Simulation summary

## MoSi2-type TaNi2, +2% uniaxial strain along [110], other dimensions held
r2SCAN results
density of states within about 0.2 eV of the Fermi energy: 0.394 states/eV per atom
Fermi velocity averaged over the Fermi surface: 4.492 10⁵ m/s
direction-averaged ωp: 4.254 eV
ρ0λ averaged over transport directions: 13.54 10⁻¹⁶ Ω m²

## cubic BAs (space group F-43m), at 9 GPa
PBEsol results
remark: without LO-TO splitting
maximum zone-center phonon frequency (no LO-TO splitting): 734 cm^-1
experiment: BAs (zinc blende, F-43m) at ambient pressure: highest zone-centre phonon = 698 cm⁻¹ (single crystal, 294 K, Raman spectroscopy)